Relaxed structures from a DFT study of interstitial Ar in As2Se3 (C2/m)

They can include metastable forms and reference structures, such as a clean host or a free molecule. Learned potentials proposed many of the starting structures, and made any amorphous part.

A periodic cell (1 Ar, 20 As and 30 Se atoms, charge +1, net moment 1 μB), relaxed in DD-RSH-CAM:
51
Lattice="-0.8078 0 9.4708 6.8407 -9.333 0.0162 6.8407 9.333 0.0162" pbc="T T T"
Se 4.792 -1.759 0.094
Se 4.93 -5.45 0.191
Se 5.062 1.756 0.255
Se 5.129 5.624 0.425
Se 12.006 0.24 0.471
As 2.522 -1.856 1.18
As 2.758 1.822 1.191
As 9.7 -3.777 1.253
As 9.434 3.865 1.327
As 9.709 0.11 1.439
Ar 6.729 -3.258 1.699
Se 6.995 -7.576 2.416
Se 7.12 3.733 2.748
Se 6.964 7.395 2.658
Se 7.274 0.031 2.992
Se 3.385 -3.631 3.095
Se 3.319 0.034 3.144
Se 3.717 3.669 3.051
Se 10.384 1.994 3.267
Se 10.489 -1.837 3.414
As 1.03 -0.034 3.867
As 8.438 -6.237 3.996
As 8.035 5.637 4.071
As 8.164 1.982 4.185
Se 7.314 -4.368 4.459
As 8.439 -1.523 4.568
As 11.727 0.093 5.282
As 4.917 5.746 5.347
As 4.702 -5.536 5.396
As 4.753 -1.809 5.369
As 4.859 1.941 5.371
Se 2.487 -1.759 6.13
Se 9.475 0.039 6.263
Se 2.605 2.07 6.316
Se 9.291 3.74 6.332
Se 9.645 -3.573 6.516
Se 5.989 7.618 6.554
Se 5.743 -7.371 6.699
Se 5.716 0.009 6.737
Se 5.879 3.713 6.696
Se 5.477 -3.636 6.924
As 3.142 -3.669 7.982
As 3.245 0.057 8.071
As 10.415 -1.847 8.227
As 3.543 3.726 8.153
As 10.221 1.98 8.33
Se 8.042 -5.505 9.11
Se 0.944 0.102 9.072
Se 8.176 -1.787 9.157
Se 7.902 1.818 9.324
Se 7.613 5.585 9.264

A periodic cell (1 Ar, 20 As and 30 Se atoms), relaxed in DD-RSH-CAM:
51
Lattice="-0.8078 0 9.4708 6.8407 -9.333 0.0162 6.8407 9.333 0.0162" pbc="T T T"
Ar 6.843 -3.732 0.029
Se 11.937 0.15 0.333
Se 5.096 1.719 0.317
Se 4.668 -5.665 0.356
Se 4.668 -1.798 0.356
Se 5.17 5.6 0.418
As 2.436 -1.799 1.287
As 9.631 0.002 1.344
As 2.791 1.867 1.329
As 9.277 3.669 1.302
As 9.773 -3.732 1.403
Se 7.141 -7.319 2.759
Se 7.143 -0.148 2.76
Se 6.872 3.668 2.836
Se 6.872 7.531 2.836
Se 7.185 -3.733 3.048
Se 3.246 -3.734 3.102
Se 3.319 -0.07 3.184
Se 10.162 1.935 3.199
Se 10.414 -1.873 3.272
Se 3.572 3.739 3.254
As 1.099 0.047 4.071
As 7.942 1.818 4.088
As 7.907 5.598 4.093
As 8.202 -5.606 4.243
As 8.204 -1.861 4.245
As 4.672 -5.604 5.265
As 4.674 -1.863 5.267
As 11.777 0.049 5.431
As 4.939 1.818 5.417
As 4.971 5.601 5.41
Se 2.461 -1.872 6.232
Se 9.3 3.738 6.248
Se 9.558 -0.071 6.323
Se 2.719 1.938 6.305
Se 9.632 -3.732 6.403
Se 5.679 -3.734 6.477
Se 5.732 -7.32 6.746
Se 5.734 -0.148 6.749
Se 6.006 3.669 6.667
Se 6.006 7.531 6.665
As 3.1 -3.735 8.103
As 10.439 -1.8 8.217
As 3.241 0 8.161
As 10.085 1.865 8.178
As 3.598 3.662 8.2
Se 8.207 -5.67 9.144
Se 8.208 -1.8 9.143
Se 7.699 5.598 9.093
Se 0.936 0.145 9.173
Se 7.778 1.719 9.189

A periodic cell (1 Ar, 20 As and 30 Se atoms, charge -2), relaxed in DD-RSH-CAM:
51
Lattice="-0.8078 0 9.4708 6.8407 -9.333 0.0162 6.8407 9.333 0.0162" pbc="T T T"
Se 5.127 -5.811 0.313
Se 5.123 2.086 0.316
Se 11.738 -0.001 0.384
Se 4.893 5.606 0.369
As 3.111 -1.863 1.232
As 2.904 1.915 1.257
As 9.748 3.69 1.266
As 9.146 -3.756 1.569
As 9.147 0.023 1.568
Se 6.89 -4.426 2.546
Se 6.893 0.697 2.536
Se 7.802 7.471 2.639
Se 7.284 -7.723 2.965
As 6.6 -1.871 2.992
Se 7.287 4 2.956
Ar 11.734 -1.868 3.059
Se 3.874 -3.814 3.347
Se 3.876 0.083 3.348
Se 10.292 1.772 3.286
Se 3.45 3.834 3.266
Se 8.866 -1.862 3.578
As 8.115 -5.786 4.245
As 1.64 -0.064 4.224
As 8.11 2.055 4.231
As 8.478 5.67 4.236
As 4.978 -1.87 5.001
As 4.861 -5.692 5.354
As 4.862 1.957 5.354
As 4.744 5.615 5.646
As 11.583 -0.014 5.66
Se 2.619 1.868 6.223
Se 9.461 3.738 6.247
Se 9.322 -3.74 6.4
Se 9.322 0.012 6.403
Se 5.868 -3.807 6.524
Se 5.866 0.075 6.522
Se 2.452 -1.867 6.555
Se 5.77 -7.545 6.931
Se 5.768 3.814 6.936
Se 5.655 7.468 7.028
As 3.556 -3.622 7.948
As 3.553 -0.115 7.946
As 3.324 3.854 8.247
As 10.163 1.747 8.26
As 10.06 -1.863 8.436
Se 7.84 1.993 9.248
Se 7.837 -5.725 9.255
Se 7.687 -1.861 9.336
Se 1.298 -0.067 9.293
Se 8.142 5.669 9.308
Se 4.601 -1.86 9.401

A periodic cell (20 As and 30 Se atoms), relaxed in DD-RSH-CAM:
50
Lattice="-0.8078 0 9.4708 6.8407 -9.333 0.0162 6.8407 9.333 0.0162" pbc="T T T"
Se 5.076 5.574 0.176
Se 11.869 -0.027 0.275
Se 5 1.889 0.269
Se 4.971 -5.604 0.359
Se 4.954 -1.843 0.356
As 9.522 -3.796 1.298
As 9.55 0.052 1.259
As 2.664 1.918 1.304
As 2.672 -1.835 1.401
As 9.522 3.76 1.377
Se 7.15 -7.463 2.831
Se 7.251 -3.688 2.814
Se 7.174 -0.056 2.812
Se 7.064 3.713 2.765
Se 7.067 7.464 2.806
Se 3.407 -3.746 3.182
Se 3.473 -0.065 3.215
Se 10.303 1.91 3.205
Se 3.531 3.705 3.228
Se 10.434 -1.829 3.402
As 8.087 1.857 4.117
As 8.014 5.584 4.103
As 8.175 -5.605 4.175
As 8.162 -1.856 4.245
As 1.281 0.009 4.16
As 4.597 5.82 5.145
As 11.592 0.085 5.392
As 4.834 1.828 5.433
As 4.863 -5.556 5.489
As 4.832 -1.889 5.469
Se 2.578 1.814 6.211
Se 9.349 -3.726 6.258
Se 2.582 -1.913 6.318
Se 9.379 0.064 6.305
Se 9.453 3.746 6.35
Se 5.703 7.526 6.636
Se 5.762 -7.42 6.843
Se 5.773 -0.051 6.813
Se 5.667 3.676 6.799
Se 5.809 -3.719 6.85
As 3.496 3.74 8.101
As 3.293 -3.709 8.238
As 10.203 -1.863 8.164
As 3.296 -0.002 8.201
As 10.188 1.918 8.178
Se 7.878 -1.896 9.226
Se 1 0.044 9.216
Se 7.858 1.811 9.238
Se 7.855 5.604 9.21
Se 7.796 -5.564 9.336
